Relaxed structures from a DFT study of Cd on Si's site in Si2CN4 (Aea2)

They can include metastable forms and reference structures, such as a clean host or a free molecule. Learned potentials proposed many of the starting structures, and made any amorphous part.

A periodic cell (C12CdN48Si23, charge +2), relaxed in r2SCAN with forces of up to 0.18 eV/Å left:
84
Lattice="10.9346 0 0 5.4673 -6.963 -7.2743 5.4673 6.963 -7.2743" pbc="T T T"
C 16.347 0.038 -14.278
C 10.88 -0.085 -14.108
C 19.213 0.079 -11.884
N 19.003 1.252 -11.935
N 13.909 -1.144 -11.752
N 19.477 -1.101 -11.78
C 13.674 0.046 -11.712
N 13.436 1.217 -11.59
Si 15.68 -2.599 -9.789
Si 13.135 -4.092 -9.658
N 10.875 -1.135 -9.694
Si 16.91 2.771 -9.695
Si 11.431 2.87 -9.664
Si 14.188 4.204 -9.665
Si 10.46 -2.729 -9.596
Si 8.661 4.1 -9.616
C 10.983 0.058 -9.508
C 16.57 -0.085 -9.402
N 16.568 1.107 -9.448
N 16.586 -1.312 -9.311
N 11.104 1.235 -9.314
N 16.685 -4.298 -9.193
N 11.642 -3.744 -8.9
N 8.937 -3.237 -8.932
N 14.327 -3.056 -8.92
N 7.46 3.096 -8.886
N 12.938 3.28 -8.929
N 15.693 3.725 -8.926
N 10.195 3.805 -8.907
Si 13.085 2.898 -7.266
Si 15.846 4.013 -7.27
Si 11.447 -4.106 -7.224
Si 8.645 -2.956 -7.24
Si 14.166 -2.696 -7.201
Si 7.644 2.719 -7.213
Si 10.334 4.191 -7.244
N 8.246 -1.292 -7.098
N 13.688 -1.074 -7.121
N 11.125 -5.746 -7.001
C 8.117 -0.1 -7.026
C 13.616 0.122 -7.039
N 5.326 5.739 -7.03
N 10.64 5.819 -6.951
N 7.985 1.106 -6.91
N 13.549 1.324 -6.912
Cd 5.626 -4.937 -6.586
N 7.606 -4.001 -6.457
N 12.947 -3.698 -6.494
N 10.23 -3.131 -6.514
N 11.584 3.254 -6.502
N 8.819 3.774 -6.499
N 14.318 3.907 -6.537
N 15.617 -3.011 -6.425
N 6.109 3.138 -6.443
Si 11.437 2.842 -4.853
Si 8.66 4.195 -4.851
Si 14.119 4.263 -4.892
Si 7.683 -4.114 -4.791
Si 13.107 -4.073 -4.833
Si 4.866 -2.769 -4.774
Si 10.377 -2.794 -4.839
Si 5.977 2.74 -4.774
N 10.818 -1.173 -4.58
C 10.941 0.02 -4.623
N 11.07 1.226 -4.58
N 5.783 1.129 -4.48
C 5.496 -0.039 -4.422
N 5.214 -1.193 -4.272
N 6.102 -3.796 -4.082
N 11.576 -3.804 -4.081
N 8.869 -3.097 -4.055
N 12.961 3.228 -4.133
N 10.2 3.811 -4.102
N 3.357 -3.159 -4.008
N 7.435 3.279 -4.044
N 4.563 3.52 -3.939
Si 3.145 2.675 -2.963
N 3.142 1.064 -2.661
C 2.971 -0.099 -2.36
N 8.479 -1.109 -2.066
C 8.308 0.081 -2.133
N 8.19 1.288 -2.125
N 11.218 1.551 -2.066
N 2.759 -1.231 -2.019

A periodic cell (C12CdN48Si23, charge -4), relaxed in r2SCAN with forces of up to 0.14 eV/Å left:
84
Lattice="10.9346 0 0 5.4673 -6.963 -7.2743 5.4673 6.963 -7.2743" pbc="T T T"
C 16.407 0.004 -14.36
C 10.741 -0.277 -13.781
N 10.47 0.788 -13.289
N 13.817 -1.115 -12.099
C 13.612 0.049 -11.857
C 19.045 -0.03 -11.869
N 19.277 -1.218 -11.819
N 18.766 1.143 -11.844
N 13.402 1.202 -11.571
Si 7.682 -4.198 -9.767
Si 13.329 -4.2 -9.775
Si 16.911 2.824 -9.752
Si 14.28 4.339 -9.771
Si 10.472 -2.857 -9.713
Si 15.924 -2.834 -9.737
Si 11.522 2.884 -9.736
Si 8.709 4.071 -9.677
N 16.49 1.196 -9.597
N 10.796 -1.181 -9.511
C 11.009 0.013 -9.514
C 16.416 -0.006 -9.522
N 11.215 1.207 -9.466
N 16.337 -1.2 -9.396
N 17.098 -3.878 -9.19
N 11.73 -3.83 -8.998
N 8.953 -3.262 -8.984
N 14.39 -3.082 -8.957
N 7.504 3.07 -8.954
N 12.988 3.384 -8.967
N 10.236 3.739 -8.948
N 15.728 3.753 -8.945
Si 11.532 -4.117 -7.301
Si 8.774 -2.966 -7.273
Si 14.19 -2.678 -7.284
Si 7.674 2.706 -7.28
Si 13.136 2.909 -7.315
Si 10.405 4.113 -7.278
Si 15.926 4.081 -7.283
Cd 5.731 -4.586 -7.236
N 13.44 -1.128 -7.208
C 13.517 0.076 -7.193
N 13.598 1.284 -7.158
N 8.298 -1.316 -7.08
C 8.213 -0.117 -7.081
N 10.744 5.773 -7.077
N 11.123 -5.765 -7.038
N 8.117 1.092 -7.044
N 5.619 5.596 -6.973
N 10.362 -3.087 -6.564
N 8.872 3.739 -6.568
N 14.375 3.837 -6.551
N 7.746 -4.017 -6.503
N 13.05 -3.798 -6.549
N 15.634 -2.741 -6.46
N 6.137 2.987 -6.546
N 11.618 3.158 -6.522
Si 7.711 -4.142 -4.852
Si 13.131 -4.144 -4.867
Si 14.201 4.117 -4.868
Si 8.753 4.21 -4.907
Si 4.899 -2.72 -4.821
Si 10.416 -2.661 -4.843
Si 11.392 2.712 -4.802
Si 6.046 2.813 -4.838
N 10.672 -1.083 -4.478
N 10.837 1.22 -4.459
C 5.464 0.028 -4.363
N 5.78 1.19 -4.442
N 5.138 -1.124 -4.214
N 13.027 3.078 -4.193
N 10.281 3.959 -4.183
N 6.176 -3.687 -4.129
N 11.646 -3.694 -4.122
N 3.431 -3.267 -4.056
N 8.937 -3.222 -4.11
N 7.517 3.313 -4.134
N 4.798 3.774 -4.126
C 10.298 0.096 -4.044
C 9.082 0.139 -2.915
N 8.625 1.326 -2.601
N 8.63 -0.983 -2.386
C 2.728 -0.079 -2.213
N 2.666 1.123 -2.248
N 2.801 -1.284 -2.109

A periodic cell (C12CdN48Si23, charge +4), relaxed in HSE06 with forces of up to 0.13 eV/Å left:
84
Lattice="10.9346 0 0 5.4673 -6.963 -7.2743 5.4673 6.963 -7.2743" pbc="T T T"
C 16.517 0.005 -14.327
C 10.866 -0.206 -13.998
N 13.685 1.143 -12.45
C 13.728 -0.059 -12.21
N 13.798 -1.209 -11.946
N 18.928 1.226 -11.865
N 19.419 -1.124 -11.673
C 19.17 0.046 -11.746
N 11.692 2.988 -11.372
Si 13.199 -4.168 -9.753
Si 10.468 -2.952 -9.757
Si 15.816 -2.629 -9.714
Si 16.979 2.957 -9.732
Si 14.215 4.117 -9.704
Si 8.821 4.247 -9.745
N 16.632 1.307 -9.575
Si 11.485 2.742 -9.647
Si 7.666 -4.112 -9.524
C 16.396 0.143 -9.511
N 16.149 -1.035 -9.406
N 11.129 1.019 -9.369
C 10.839 -0.101 -9.144
N 11.696 -3.845 -8.971
N 14.339 -3.112 -8.989
N 7.56 3.315 -8.996
N 10.295 3.744 -8.953
N 8.977 -3.2 -8.928
N 10.519 -1.299 -8.9
N 13.016 3.118 -8.945
N 15.714 3.837 -8.945
N 17.063 -3.478 -8.671
Si 9.409 -2.156 -7.651
N 6.054 -3.488 -7.375
Si 11.57 -4.147 -7.278
Si 14.249 -2.671 -7.345
Si 7.698 2.859 -7.339
Si 10.434 4.15 -7.273
N 8.097 1.206 -7.19
Si 13.194 2.886 -7.222
Si 15.956 4.134 -7.241
Cd 14.089 -5.855 -7.105
C 8.195 0.039 -7.059
N 10.69 5.838 -7.08
N 11.512 -5.825 -6.98
N 5.745 5.619 -7.005
N 8.311 -1.176 -6.906
N 13.906 -1.111 -6.922
C 13.749 0.087 -6.947
N 13.575 1.264 -6.919
N 15.929 -3.075 -6.718
N 13.152 -3.778 -6.552
N 10.384 -3.095 -6.581
N 6.166 3.013 -6.572
N 11.683 3.266 -6.474
N 8.932 3.76 -6.535
N 14.384 3.9 -6.482
N 5.112 -6.039 -6.423
Si 5.118 -2.874 -4.888
Si 10.437 -2.737 -4.889
Si 6.038 2.715 -4.894
Si 8.752 4.098 -4.875
Si 13.211 -4.063 -4.813
Si 11.514 2.865 -4.793
Si 14.223 4.191 -4.771
N 5.631 -1.3 -4.664
Si 7.788 -4.374 -4.583
N 10.549 -1.087 -4.632
C 5.635 -0.095 -4.621
C 10.864 0.075 -4.614
N 11.141 1.237 -4.562
N 5.665 1.1 -4.521
N 3.575 -3.152 -4.158
N 11.705 -3.611 -4.13
N 8.95 -3.28 -4.115
N 7.556 3.107 -4.14
N 4.859 3.773 -4.136
N 10.268 3.833 -4.07
N 12.977 3.257 -3.945
N 8.238 -1.212 -2.386
N 3.087 -1.056 -2.285
C 8.214 -0.03 -2.32
C 2.69 0.069 -2.144
N 8.21 1.179 -2.089
N 2.301 1.201 -1.971

A periodic cell (C12CdN48Si23, charge +2), relaxed in HSE06 with forces of up to 0.15 eV/Å left:
84
Lattice="10.9346 0 0 5.4673 -6.963 -7.2743 5.4673 6.963 -7.2743" pbc="T T T"
C 21.731 -0.066 -14.396
C 16.358 0.077 -14.353
N 13.683 -1.227 -11.868
N 19.429 -1.097 -11.868
C 19.145 0.071 -11.931
N 18.893 1.24 -11.949
Si 13.152 2.598 -11.618
C 13.613 -0.104 -11.503
N 11.539 3.016 -11.36
N 13.52 1.055 -11.139
Si 7.646 -4.129 -9.776
Si 10.403 -2.901 -9.794
Si 16.886 2.82 -9.776
Si 13.182 -4.125 -9.7
Si 15.921 -2.82 -9.724
Si 8.665 4.183 -9.723
Si 14.146 4.194 -9.684
Si 11.352 2.792 -9.646
N 16.324 -1.187 -9.474
C 16.428 0.003 -9.522
N 16.531 1.202 -9.526
N 10.993 1.077 -9.326
N 17.064 -3.906 -9.145
C 10.714 -0.05 -9.129
N 11.636 -3.768 -9.001
N 8.892 -3.169 -9.027
N 14.372 -3.124 -8.968
N 7.443 3.21 -8.986
N 12.907 3.179 -8.991
N 15.659 3.769 -8.983
N 10.4 -1.251 -8.921
N 10.163 3.768 -8.943
Si 9.261 -2.141 -7.721
Cd 16.152 -4.93 -7.537
Si 11.45 -4.085 -7.304
Si 14.202 -2.727 -7.277
Si 7.637 2.883 -7.321
Si 13.087 2.86 -7.285
Si 15.824 4.011 -7.317
Si 10.361 4.212 -7.288
N 13.734 -1.113 -7.094
C 13.629 0.076 -7.071
N 16.199 5.75 -7.124
N 10.743 5.853 -7.104
N 10.996 -5.687 -7.001
N 8.142 -1.154 -6.994
C 8.064 0.066 -7.028
N 8.004 1.247 -7.018
N 13.503 1.269 -7.009
N 8.254 -5.691 -6.946
N 12.947 -3.717 -6.572
N 10.224 -3.025 -6.609
N 11.582 3.247 -6.559
N 8.839 3.846 -6.554
N 14.318 3.855 -6.573
N 15.638 -3.138 -6.495
N 6.131 3.164 -6.538
N 7.948 -4.913 -6.241
Si 13.092 -4.074 -4.899
Si 4.901 -2.843 -4.873
Si 10.331 -2.728 -4.899
Si 6.004 2.753 -4.864
Si 11.466 2.884 -4.872
Si 8.712 4.106 -4.864
Si 14.202 4.225 -4.889
N 11.108 1.237 -4.66
N 10.553 -1.097 -4.575
C 5.482 -0.056 -4.576
C 10.843 0.073 -4.638
N 5.58 1.146 -4.608
N 5.391 -1.25 -4.487
N 11.557 -3.707 -4.167
N 13 3.257 -4.181
N 4.83 3.847 -4.185
N 10.232 3.85 -4.154
N 3.384 -3.166 -4.096
N 8.828 -3.175 -4.1
N 7.525 3.105 -4.12
N 2.716 1.22 -2.391
C 2.778 0.029 -2.312
N 2.846 -1.162 -2.15
N 8.303 -1.16 -2.143
C 8.21 0.034 -2.138
N 8.149 1.232 -2.047

A periodic cell (C12CdN48Si23, charge +1, net moment 1 μB), relaxed in HSE06 with forces of up to 0.15 eV/Å left:
84
Lattice="10.9346 0 0 5.4673 -6.963 -7.2743 5.4673 6.963 -7.2743" pbc="T T T"
C 21.73 -0.064 -14.384
C 16.337 0.079 -14.349
N 19.446 -1.092 -11.879
C 19.153 0.074 -11.926
N 18.891 1.241 -11.927
N 13.656 -1.238 -11.831
Si 13.154 2.606 -11.819
C 13.599 -0.079 -11.555
N 11.556 3.045 -11.355
N 13.506 1.077 -11.205
Si 7.662 -4.16 -9.778
Si 10.41 -2.899 -9.786
Si 16.893 2.801 -9.772
Si 13.181 -4.148 -9.704
Si 15.92 -2.849 -9.723
Si 11.387 2.783 -9.662
Si 14.143 4.149 -9.695
Si 8.68 4.173 -9.707
C 16.434 -0.023 -9.513
N 16.553 1.176 -9.53
N 16.323 -1.212 -9.449
N 11.006 1.061 -9.34
N 17.069 -3.94 -9.176
C 10.717 -0.063 -9.138
N 11.641 -3.77 -8.996
N 8.899 -3.188 -9.03
N 14.377 -3.162 -8.965
N 7.452 3.195 -8.981
N 12.916 3.16 -8.961
N 15.664 3.741 -8.98
N 10.388 -1.26 -8.924
N 10.179 3.742 -8.938
Si 9.242 -2.182 -7.706
Cd 16.33 -4.891 -7.44
Si 11.452 -4.089 -7.297
Si 14.206 -2.746 -7.282
Si 7.645 2.884 -7.313
Si 13.088 2.852 -7.269
Si 15.826 4.013 -7.321
Si 10.366 4.209 -7.287
N 13.725 -1.124 -7.139
C 13.619 0.063 -7.073
N 16.188 5.752 -7.134
N 10.732 5.852 -7.106
N 11.004 -5.689 -6.998
N 8.139 -1.157 -7.003
C 8.066 0.062 -7.029
N 8.002 1.244 -7.008
N 13.493 1.255 -6.968
N 8.067 -5.555 -6.834
N 12.955 -3.727 -6.564
N 10.257 -3.004 -6.604
N 14.327 3.843 -6.563
N 15.637 -3.118 -6.482
N 6.136 3.173 -6.537
N 11.587 3.252 -6.545
N 8.845 3.842 -6.548
N 7.757 -4.536 -6.344
Si 13.096 -4.07 -4.89
Si 4.911 -2.841 -4.857
Si 10.325 -2.733 -4.886
Si 6.011 2.763 -4.864
Si 11.467 2.889 -4.861
Si 8.705 4.134 -4.856
Si 14.21 4.224 -4.884
N 11.112 1.238 -4.658
N 10.571 -1.098 -4.56
C 5.465 -0.041 -4.575
C 10.853 0.073 -4.628
N 5.57 1.16 -4.626
N 5.365 -1.232 -4.471
N 11.562 -3.71 -4.158
N 13.005 3.265 -4.178
N 4.839 3.853 -4.179
N 10.231 3.853 -4.154
N 3.385 -3.162 -4.086
N 8.832 -3.182 -4.1
N 7.531 3.096 -4.122
N 2.745 1.189 -2.484
C 2.805 0.009 -2.311
N 2.869 -1.177 -2.097
N 8.318 -1.196 -2.125
C 8.196 -0.003 -2.145
N 8.095 1.192 -2.088

A periodic cell (C12CdN48Si23, charge -1, net moment 1 μB), relaxed in HSE06 with forces of up to 0.19 eV/Å left:
84
Lattice="10.9346 0 0 5.4673 -6.963 -7.2743 5.4673 6.963 -7.2743" pbc="T T T"
C 16.373 0.042 -14.377
C 10.806 -0.319 -13.787
N 10.543 0.74 -13.301
N 13.847 -1.102 -11.98
N 19.346 -1.185 -11.901
C 19.088 -0.013 -11.91
C 13.699 0.081 -11.902
N 18.787 1.146 -11.857
N 13.569 1.275 -11.778
Si 7.693 -4.199 -9.782
Si 13.185 -4.076 -9.705
Si 15.942 -2.866 -9.726
Si 10.416 -2.794 -9.741
Si 16.93 2.772 -9.727
Si 11.477 2.874 -9.726
Si 8.694 4.101 -9.689
Si 14.252 4.21 -9.667
N 10.7 -1.137 -9.512
C 10.932 0.041 -9.535
C 16.447 -0.048 -9.495
N 11.161 1.219 -9.501
N 16.52 1.151 -9.51
N 16.371 -1.24 -9.432
N 17.087 -3.967 -9.205
N 11.662 -3.709 -8.968
N 8.911 -3.21 -8.991
N 14.408 -3.142 -8.954
N 12.983 3.268 -8.97
N 15.74 3.738 -8.95
N 10.229 3.781 -8.959
N 7.51 3.089 -8.949
Cd 5.651 -4.666 -7.291
Si 11.501 -4.107 -7.301
Si 8.77 -2.825 -7.331
Si 14.19 -2.7 -7.279
Si 7.696 2.751 -7.277
Si 13.144 2.882 -7.299
Si 15.956 4.053 -7.273
Si 10.389 4.176 -7.3
N 13.502 -1.135 -7.246
C 13.512 0.059 -7.16
N 11.094 -5.736 -7.087
C 8.222 -0.05 -7.056
N 10.708 5.824 -7.077
N 8.261 -1.252 -7.036
N 8.195 1.144 -7.023
N 13.495 1.255 -7.04
N 5.667 5.555 -6.972
N 8.877 3.789 -6.555
N 14.397 3.81 -6.569
N 7.67 -3.86 -6.488
N 13.002 -3.766 -6.538
N 10.269 -3.151 -6.543
N 15.646 -2.831 -6.475
N 6.162 2.966 -6.538
N 11.638 3.263 -6.55
Si 13.129 -4.159 -4.866
Si 10.424 -2.767 -4.856
Si 11.483 2.883 -4.873
Si 8.746 4.207 -4.891
Si 14.246 4.152 -4.898
Si 7.698 -4.067 -4.774
Si 4.877 -2.724 -4.831
Si 6.049 2.785 -4.837
C 10.949 0.055 -4.686
N 11.066 1.245 -4.689
N 10.826 -1.141 -4.645
C 5.453 0.02 -4.388
N 5.786 1.171 -4.436
N 5.13 -1.127 -4.263
N 13.043 3.162 -4.189
N 10.26 3.872 -4.163
N 11.618 -3.757 -4.114
N 6.167 -3.674 -4.115
N 3.41 -3.249 -4.066
N 8.914 -3.075 -4.074
N 7.546 3.253 -4.106
N 4.819 3.776 -4.136
N 2.734 1.143 -2.303
C 2.754 -0.055 -2.244
C 8.283 0.065 -2.157
N 8.064 1.243 -2.185
N 2.779 -1.253 -2.136
N 8.509 -1.112 -2.079

A periodic cell (C12CdN48Si23, charge -2), relaxed in HSE06 with forces of up to 0.19 eV/Å left:
84
Lattice="10.9346 0 0 5.4673 -6.963 -7.2743 5.4673 6.963 -7.2743" pbc="T T T"
C 16.371 0.077 -14.379
C 10.646 -0.276 -13.946
N 10.244 0.796 -13.629
N 13.847 -1.094 -11.951
N 19.365 -1.171 -11.913
C 19.096 -0.002 -11.906
C 13.665 0.086 -11.805
N 18.782 1.153 -11.831
N 13.483 1.256 -11.605
Si 7.704 -4.191 -9.789
Si 13.192 -4.068 -9.703
Si 15.951 -2.867 -9.731
Si 10.408 -2.789 -9.722
Si 16.936 2.773 -9.729
Si 11.48 2.886 -9.733
Si 8.698 4.104 -9.68
Si 14.259 4.205 -9.678
N 10.688 -1.122 -9.529
C 16.451 -0.047 -9.499
C 10.924 0.055 -9.523
N 11.152 1.234 -9.47
N 16.509 1.155 -9.515
N 16.389 -1.24 -9.437
N 17.088 -3.975 -9.253
N 11.674 -3.693 -8.963
N 8.919 -3.228 -8.974
N 14.414 -3.128 -8.956
N 12.982 3.279 -8.963
N 7.516 3.083 -8.945
N 15.746 3.735 -8.948
N 10.236 3.8 -8.95
Si 11.513 -4.065 -7.285
Si 8.746 -2.904 -7.273
Si 14.197 -2.681 -7.277
N 13.465 -1.125 -7.287
Si 7.711 2.734 -7.27
Si 13.149 2.896 -7.295
Si 15.971 4.064 -7.274
Si 10.387 4.202 -7.292
Cd 5.786 -4.548 -7.227
C 13.486 0.067 -7.177
N 11.103 -5.704 -7.081
N 8.317 -1.251 -7.082
C 8.266 -0.058 -7.074
N 10.7 5.857 -7.088
N 8.23 1.147 -7.019
N 13.482 1.262 -7.034
N 5.637 5.577 -6.952
N 10.331 -3.065 -6.551
N 8.875 3.806 -6.555
N 14.412 3.813 -6.57
N 7.738 -3.936 -6.468
N 13.028 -3.759 -6.535
N 15.632 -2.74 -6.457
N 6.172 2.976 -6.534
N 11.646 3.292 -6.547
Si 13.144 -4.148 -4.863
Si 10.435 -2.748 -4.86
Si 11.489 2.902 -4.87
Si 8.742 4.233 -4.89
Si 14.263 4.162 -4.902
Si 7.715 -4.083 -4.83
Si 4.893 -2.703 -4.819
Si 6.057 2.795 -4.833
C 10.953 0.071 -4.667
N 11.068 1.262 -4.718
N 10.832 -1.121 -4.575
C 5.456 0.032 -4.368
N 5.795 1.18 -4.443
N 5.127 -1.11 -4.217
N 13.058 3.175 -4.202
N 10.261 3.891 -4.169
N 6.176 -3.669 -4.115
N 11.632 -3.744 -4.111
N 3.423 -3.242 -4.056
N 8.93 -3.084 -4.076
N 7.553 3.258 -4.105
N 4.827 3.785 -4.127
N 2.741 1.137 -2.364
C 2.753 -0.057 -2.265
C 8.287 0.067 -2.166
N 8.054 1.241 -2.206
N 2.768 -1.254 -2.128
N 8.519 -1.11 -2.085

A periodic cell (C12CdN48Si23, charge -3, net moment 1 μB), relaxed in HSE06 with forces of up to 0.17 eV/Å left:
84
Lattice="10.9346 0 0 5.4673 -6.963 -7.2743 5.4673 6.963 -7.2743" pbc="T T T"
C 10.788 -0.288 -13.868
N 10.556 0.765 -13.365
N 19.338 -1.167 -11.919
N 13.774 -1.125 -11.915
C 19.107 0.012 -11.915
C 13.651 0.067 -11.821
N 18.861 1.178 -11.836
N 13.506 1.245 -11.649
Si 7.693 -4.17 -9.798
Si 15.918 -2.872 -9.752
Si 16.953 2.781 -9.755
Si 13.175 -4.092 -9.732
Si 10.422 -2.803 -9.736
Si 11.468 2.883 -9.748
Si 8.718 4.119 -9.705
Si 14.251 4.18 -9.711
N 16.31 -1.231 -9.471
N 10.733 -1.14 -9.528
C 10.934 0.044 -9.537
C 16.452 -0.046 -9.529
N 16.595 1.147 -9.531
N 11.131 1.228 -9.491
N 17.079 -3.948 -9.245
N 11.661 -3.741 -8.992
N 8.917 -3.212 -9.001
N 14.391 -3.148 -8.975
N 7.518 3.119 -8.966
N 12.981 3.259 -8.989
N 15.735 3.705 -8.977
N 10.239 3.801 -8.969
Si 11.483 -4.178 -7.297
Si 8.769 -2.897 -7.294
Si 14.178 -2.705 -7.297
N 13.486 -1.129 -7.281
Si 7.71 2.761 -7.293
Si 13.133 2.892 -7.316
Si 15.948 4.06 -7.311
Si 10.406 4.285 -7.302
Cd 5.788 -4.566 -7.246
C 13.504 0.063 -7.19
N 8.346 -1.235 -7.114
C 8.258 -0.045 -7.103
N 13.507 1.261 -7.064
N 5.608 5.593 -7.098
N 8.181 1.157 -7.046
N 11.063 -5.736 -6.924
N 10.694 5.865 -6.938
N 13.014 -3.768 -6.564
N 10.349 -3.061 -6.586
N 6.164 3.002 -6.554
N 11.63 3.261 -6.576
N 8.875 3.804 -6.577
N 14.4 3.813 -6.587
N 7.721 -3.894 -6.497
N 15.625 -2.784 -6.49
Si 7.713 -4.098 -4.863
Si 13.144 -4.139 -4.897
Si 10.435 -2.765 -4.897
Si 4.902 -2.726 -4.851
Si 6.042 2.808 -4.854
Si 11.484 2.898 -4.902
Si 8.741 4.228 -4.919
Si 14.246 4.175 -4.918
C 10.95 0.063 -4.674
N 11.103 1.25 -4.705
N 10.793 -1.126 -4.598
N 5.715 1.205 -4.468
C 5.453 0.035 -4.416
N 5.192 -1.125 -4.298
N 13.045 3.188 -4.212
N 4.82 3.81 -4.153
N 10.246 3.859 -4.181
N 6.179 -3.685 -4.134
N 11.643 -3.733 -4.129
N 3.422 -3.224 -4.087
N 8.933 -3.106 -4.107
N 7.548 3.235 -4.136
N 2.694 1.157 -2.35
C 2.755 -0.036 -2.275
N 8.117 1.228 -2.262
N 2.797 -1.233 -2.176
C 8.294 0.046 -2.205
N 8.506 -1.135 -2.12
C 5.51 0.051 -0.148

A periodic cell (C12CdN48Si23, charge -4), relaxed in HSE06:
84
Lattice="10.9346 0 0 5.4673 -6.963 -7.2743 5.4673 6.963 -7.2743" pbc="T T T"
C 10.708 -0.237 -13.807
N 10.438 0.836 -13.37
N 19.318 -1.198 -11.956
N 13.841 -1.085 -11.891
C 19.059 -0.025 -11.924
C 13.688 0.112 -11.844
N 18.771 1.133 -11.819
N 13.531 1.295 -11.73
Si 7.69 -4.189 -9.786
Si 11.489 2.864 -9.754
Si 13.163 -4.19 -9.688
Si 15.914 -2.869 -9.738
Si 10.399 -2.789 -9.746
Si 16.884 2.821 -9.708
Si 8.706 4.078 -9.695
N 10.556 -1.107 -9.603
C 10.877 0.047 -9.601
N 11.18 1.203 -9.555
Si 14.151 4.364 -9.63
N 16.319 -1.21 -9.461
C 16.394 -0.015 -9.484
N 16.463 1.19 -9.455
N 17.085 -3.937 -9.236
N 11.673 -3.601 -8.992
N 8.906 -3.229 -8.995
N 14.402 -3.188 -8.968
N 7.487 3.114 -8.952
N 13.002 3.165 -8.999
N 10.208 3.703 -8.977
N 15.714 3.832 -8.963
N 11.295 5.749 -7.523
Si 11.538 -4.238 -7.371
N 13.425 -1.155 -7.352
Si 10.543 4.311 -7.379
N 11.302 -5.876 -7.336
Si 8.794 -2.896 -7.29
Si 14.157 -2.719 -7.303
Si 7.767 2.818 -7.276
Si 13.14 2.851 -7.323
Si 15.945 4.098 -7.288
Cd 5.759 -4.527 -7.233
C 13.474 0.031 -7.196
N 8.521 -1.183 -7.126
C 8.378 0.004 -7.094
N 8.257 1.206 -7.024
N 13.504 1.22 -7.003
N 5.581 5.618 -6.937
N 10.332 -3.233 -6.554
N 6.209 3.051 -6.553
N 11.638 3.211 -6.558
N 14.409 3.758 -6.575
N 8.941 3.922 -6.595
N 7.667 -3.782 -6.475
N 13.012 -3.775 -6.533
N 15.598 -2.728 -6.476
Si 13.113 -4.164 -4.876
Si 10.417 -2.795 -4.884
Si 6.078 2.815 -4.856
Si 11.479 2.867 -4.888
Si 14.245 4.134 -4.921
Si 8.762 4.244 -4.904
Si 7.71 -4.01 -4.842
Si 4.867 -2.704 -4.838
N 10.887 -1.159 -4.724
C 10.963 0.038 -4.697
N 11.057 1.234 -4.648
N 5.74 1.192 -4.543
C 5.426 0.041 -4.424
N 5.098 -1.099 -4.254
N 13.049 3.148 -4.204
N 4.821 3.784 -4.155
N 10.278 3.889 -4.179
N 11.61 -3.765 -4.099
N 6.162 -3.649 -4.129
N 3.399 -3.256 -4.077
N 8.906 -3.013 -4.06
N 7.584 3.217 -4.131
C 2.756 -0.063 -2.255
N 2.688 1.131 -2.331
N 2.813 -1.26 -2.15
N 7.909 1.18 -2.075
N 8.21 -1.1 -1.917
C 7.582 0.01 -1.602
C 6.307 -0.035 -0.544

A periodic cell (C12CdN48Si23, charge -1, net moment 1 μB), relaxed in HSE06 with forces of up to 0.10 eV/Å left:
84
Lattice="10.9346 0 0 5.4673 -6.963 -7.2743 5.4673 6.963 -7.2743" pbc="T T T"
C 16.368 0.079 -14.359
C 10.644 -0.308 -14.115
N 13.795 -1.11 -11.981
N 19.38 -1.158 -11.926
C 19.111 0.013 -11.907
C 13.648 0.072 -11.808
N 18.84 1.176 -11.847
N 13.475 1.242 -11.594
Si 7.716 -4.198 -9.784
Si 13.197 -4.069 -9.691
Si 15.948 -2.871 -9.727
Si 10.411 -2.781 -9.71
Si 16.953 2.749 -9.741
Si 11.472 2.885 -9.729
Si 8.695 4.114 -9.671
Si 14.246 4.203 -9.687
N 10.685 -1.118 -9.505
C 16.479 -0.066 -9.487
C 10.917 0.059 -9.499
N 16.532 1.137 -9.509
N 11.14 1.239 -9.453
N 16.425 -1.258 -9.417
N 17.088 -3.995 -9.245
N 11.675 -3.696 -8.959
N 8.917 -3.222 -8.972
N 12.977 3.286 -8.963
N 15.735 3.694 -8.96
N 14.419 -3.13 -8.944
N 7.515 3.083 -8.94
N 10.234 3.807 -8.95
Si 11.508 -4.067 -7.282
Si 8.75 -2.898 -7.274
Si 14.192 -2.67 -7.273
N 13.474 -1.11 -7.278
Si 7.729 2.734 -7.269
Si 13.14 2.896 -7.297
Si 15.937 3.962 -7.3
Si 10.392 4.209 -7.293
Cd 5.823 -4.457 -7.213
C 13.508 0.081 -7.17
N 5.638 5.581 -7.197
N 11.103 -5.703 -7.059
N 8.279 -1.262 -7.059
C 8.225 -0.069 -7.051
N 10.694 5.859 -7.068
N 8.177 1.136 -6.993
N 13.525 1.278 -7.029
N 14.411 3.822 -6.562
N 15.68 -6.196 -6.53
N 7.747 -3.953 -6.466
N 13.024 -3.749 -6.537
N 10.326 -3.063 -6.545
N 6.195 3.039 -6.504
N 11.648 3.297 -6.545
N 8.886 3.797 -6.546
N 15.628 -2.755 -6.446
Si 13.145 -4.126 -4.866
Si 10.438 -2.746 -4.855
Si 11.49 2.894 -4.874
Si 8.751 4.223 -4.881
Si 14.256 4.168 -4.884
Si 7.712 -4.093 -4.814
Si 4.888 -2.698 -4.805
Si 6.061 2.806 -4.8
C 10.953 0.068 -4.655
N 11.065 1.258 -4.72
N 10.834 -1.124 -4.548
N 5.768 1.192 -4.456
C 5.453 0.038 -4.367
N 5.148 -1.109 -4.205
N 13.054 3.179 -4.192
N 10.272 3.89 -4.163
N 11.632 -3.753 -4.113
N 6.165 -3.684 -4.118
N 8.928 -3.087 -4.081
N 7.565 3.247 -4.095
N 4.83 3.808 -4.123
N 3.414 -3.224 -4.049
N 2.759 1.138 -2.355
C 2.755 -0.055 -2.251
C 8.305 0.065 -2.154
N 8.07 1.239 -2.178
N 2.749 -1.252 -2.102
N 8.558 -1.11 -2.069
